Ag2Ga2S3Te in C2 / MACE-MPA-0 (machine-learned potential) / heat of formation: -0.44 eV atom⁻¹
MgInAlSe3S in P1 / PET-OMAD-S (machine-learned potential) / heat of formation: -0.87 eV atom⁻¹
AgCu3O2 in P2 / PBEsol+D3 (remark: doubtful: it includes the strain energy of another functional's geometry) / heat of formation: -0.28 eV atom⁻¹
hafnium orthosilicate in P63mc / r2SCAN+rVV10 (remark: doubtful: it includes the strain energy of another functional's geometry) / heat of formation: -3.29 eV atom⁻¹ [experiment: HfSiO4 (I41/amd): formation enthalpy = -2050 kJ/mol, or -3.542 eV/atom (powder, 298 K, drop solution calorimetry)]
AgAuSn in R-3m / AM05 / heat of formation: -0.02 eV atom⁻¹
Ba2Sr4ZrO8 in I4/mmm / SOGGA (remark: doubtful: it includes the strain energy of another functional's geometry) / heat of formation: -2.86 eV atom⁻¹
Hf2WSn3 in R-3m / LDA / heat of formation: 0.17 eV atom⁻¹
Ti2WAl in P4/mmm / RPA@r2SCAN / heat of formation: -0.24 eV atom⁻¹
CrNi4 in I4/m / r2SCAN (remark: doubtful: a missing or small moment may come from starting with too little spin, or none) / heat of formation: 0.09 eV atom⁻¹
ZnGa2SiN4 in I-42m / PET-MAD-S 1.6+D3(BJ) (machine-learned potential) / heat of formation: -0.88 eV atom⁻¹
SrNiGeN in P4/nmm / PBEsol / heat of formation: -0.64 eV atom⁻¹
tantalum(V) oxide in Cmmm, initial space group Cmmm / BEEF-vdW / heat of formation: -2.87 eV atom⁻¹ [experiment: Ta2O5 (phase not stated): formation enthalpy = -3.04 eV/atom (293 K)]
In5P4Sb in Cm / PBEsol / heat of formation: -0.16 eV atom⁻¹
SrAuO2 in P4/mmm / LDA / heat of formation: -1.72 eV atom⁻¹
Ba3S2Te in P-3m1 / PBEsol+D3(BJ) / heat of formation: -2.08 eV atom⁻¹
RbHgAlF6 in P312 / r2SCAN+rVV10 / heat of formation: -2.96 eV atom⁻¹
TiRu6P4 in P-6m2 / AM05 / heat of formation: -0.69 eV atom⁻¹
Y2Sc6N in Fm-3m / HSE06 (remark: doubtful: it includes the strain energy of another functional's geometry) / heat of formation: -0.28 eV atom⁻¹
PbGe5Si2 in P3m1 / r2SCAN / heat of formation: 0.14 eV atom⁻¹
TaHfSi2P2 in P4mm / AM05 / heat of formation: -0.81 eV atom⁻¹
Ti4NiZn in P4/mmm / optB88-vdW (remark: doubtful: it includes the strain energy of another functional's geometry) / heat of formation: -0.25 eV atom⁻¹
NaOsF6 in R-3 / MS0 / heat of formation: -1.95 eV atom⁻¹
Ca2HfTaSb4 in P2/m / r2SCAN / heat of formation: -0.66 eV atom⁻¹
MgSeF in C2/m / HSE06 / heat of formation: -2.11 eV atom⁻¹